First-principles data

Formula  Space group  System  Method  Remark  Result  measured
BaSrPtI  P21/m  -  DFT-HSE06  -  theoretical bandgap energy 0.00 eV  -
Ga4AlN5  I-4m2  at 8 GPa  TM  -  theoretical smallest valence-to-conduction band gap at the same k-point 2.359 eV  Al0.2Ga0.8N (alloy, wurtzite, P63mc): band gap = 3.88 eV (film, 295 K, optical transmission)
SrCdAsI  R-3m  under biaxial strain of +2% in the (0001) plane  r²SCAN+D3(BJ)  without LO-TO splitting  highest Γ-point phonon frequency 178 cm^-1  -
CuAgB2S4  I-4  +1.2% biaxial strain in the (100) plane  DFT-r2SCAN  -  theoretical smallest valence-to-conduction band gap at the same k-point 2.300 eV  -
MoGeSi  I4mm  -  DFT-HSE06  -  bulk modulus K 207 GPa  -
Al2SnTe  I-42d  -  DFT (LDA)  -  mean atomic volume 29.5 A^3/atom  -
MgCd3Se4  P3m1  -  MGGAC  -  theoretical smallest valence-to-conduction band gap at the same k-point 2.213 eV  -
WMoAl2  Pmmm  -  DFT-PBEsol  -  mean atomic volume 15.1 A^3/atom  -
CdHgZn4S4Se2  Cm  -  TM  doubtful: it includes the strain energy of another functional's geometry  enthalpy of formation -0.58 eV/atom  -
trirutile MgTa2O6  -  under biaxial strain of -1.5% in the (001) plane  DFT-PBEsol  -  strain-induced change in total energy 5.537 meV atom⁻¹; mean in-plane stress (negative in compression) -5.270 GPa  -
PdNi2InSb  P3m1  pressure: 2.5 GPa  DFT-r2SCAN  -  a-axis length 4.177 Å; c-axis length 5.315 Å; mass per unit volume 9.518 g/cm^3; average distance from each atom to its closest neighbor 2.546 Å; minimum first-shell distance around Sb 2.421 Å; distance from Sb to its farthest first-shell neighbor 2.884 Å  -
LaTiBiO6  P312  -  DFT-PBEsol  -  electron effective mass m* 0.58 m₀  -
Fr2Cs6Te3Se  Fmm2  -  DFT-r2SCAN  -  softest optical mode frequency at q = 0 (negative if unstable) 29.97 cm^-1; average high-frequency dielectric constant 3.367; long-wavelength refractive index n∞ averaged over polarisation directions 1.835  -
PbSnSeTe  P21/m  -  DFT-r2SCAN  -  enthalpy of formation -0.46 eV/atom  -
Mo4RhPt3  Amm2  -  DFT-HSE06  -  mean atomic volume 14.7 A^3/atom  -
HfCl2IBr  Pc  -  rVV10  -  bulk modulus K 14 GPa  -